First-principles data

Compound & Symmetry & Case & Functional & Remark & Result & lab value \\
\hline
La₃InTe₆ & Cmc2₁ & - & r²SCAN+rVV10 & - & mass per unit volume 5.88 g/cm^3; energy relative to the most stable decomposition products 40 meV per atom; atomisation energy per atom 4.52 eV per atom & - \\
CdBe₄Te₅ & I4̄m2 & (100) surface & r²SCAN+rVV10 & - & surface energy 0.49 J/m2 & - \\
Nb₅GaC₂ & Immm & (010) surface & r2SCAN & - & surface energy 2.32 J/m2 & - \\
Ca7NiSc16Se32 & C2/m & (021) surface & r2SCAN & - & surface energy 0.62 J/m2 & - \\
lithium calcium orthosilicate & I4̄2m & - & r²SCAN+rVV10 & - & average volume per atom 10.1 Å³ per atom & volume 10.33 Å³/atom (diffraction) \\
mullite-type BiMn₂O₅ & - & - & r2SCAN & - & flatness of the crystal's equilibrium form 1.09; equilibrium morphology sphericity 0.89 & - \\
Mg₂NiZn₃ & R3̄m & - & r²SCAN+rVV10 & - & B0 96 GPa & - \\
Cu16InAl15Se24S8 & P1 & - & HSEsol & - & calculated electronic band gap 2.32 eV & - \\
CaLaFeTiO₆ & P2₁ & - & r2SCAN & - & heat of formation -3.10 eV per atom & - \\
scheelite-type potassium tetraoxoruthenate(VII) & - & - & r2SCAN & - & elongation of the equilibrium morphology 1; flatness of the crystal's equilibrium form 1.13; area-averaged γ of the equilibrium crystal shape (ECS) 0.214 J/m2; formation energy of a 5 nm nanoparticle -1.197 eV per atom; equilibrium morphology sphericity 0.93 & - \\
In₁₆SbAs₁₅ & I4̄3m & - & r²SCAN+rVV10 & - & B0 59 GPa & - \\
HfIrGe & Pnma & - & PBEsol & - & heat of formation -0.87 eV per atom & - \\
La₅IrSe₄ & I4/m & - & r2SCAN & - & modulus of elasticity in shear 27 GPa; Young's modulus E 70 GPa & - \\
Zr₂CuGa₃ & Cm & - & r²SCAN+rVV10 & - & heat of formation -0.61 eV per atom & - \\
ScMoGe & Pnma & (001) surface & r2SCAN & - & surface energy 2.12 J/m2 & - \\
lead zirconate titanate 50/50 & P4mm & (110) surface & r²SCAN+rVV10 & - & surface energy 1.16 J/m2 & - \\
rhodium monosilicide & Pnma & - & r2SCAN & - & modulus of elasticity in shear 105 GPa; Young's modulus E 270 GPa & - \\
AgMoO₂(AsO₄) & Pnma & - & r2SCAN & - & B0 62 GPa & - \\
Ca₃La₂Ag₃TiF₁₈ & P1 & - & r2SCAN & - & average volume per atom 13.1 Å³ per atom & - \\
CaZrGe₂O₇ & C2 & - & r2SCAN & - & average volume per atom 13.4 Å³ per atom & - \\
double perovskite barium magnesium tungstate & - & (110) surface & r2SCAN & - & ionization potential (IP) 5.75 eV & - \\
Cu₁₆Mg₇FeO₃₂ & C2 & - & r²SCAN+U & the magnetic order is undecided & site magnetic moment (max.) 3.75 Bohr magnetons; magnetization 0.07 T; magnitude of the spin polarization at the Fermi level 86 %; energy by which FM order is favored over the best competing order -4 meV per magnetic atom & - \\
La₂AgIn₃ & P3m1 & - & r2SCAN & - & net spin moment 0.00 Bohr magnetons per atom & - \\
Ba3MgTa2O9 & P-3m1 & - & r²SCAN+rVV10 & - & modulus of elasticity in shear 94 GPa; Young's modulus E 234 GPa & - \\